DFT results

With DFT-r2SCAN, we obtain for Ir2P in Fm-3m (remark: without LO-TO splitting) a highest phonon wavenumber at q = 0 (without LO–TO splitting) of 323 cm⁻¹. With DFT-r2SCAN, we obtain for painite (CaAl9ZrO15(BO3)) an atomic volume of 9.3 Å³/atom. In the lab, CaAl9ZrO15(BO3) (P63) shows a volume of 9.29 Å³/atom (diffraction).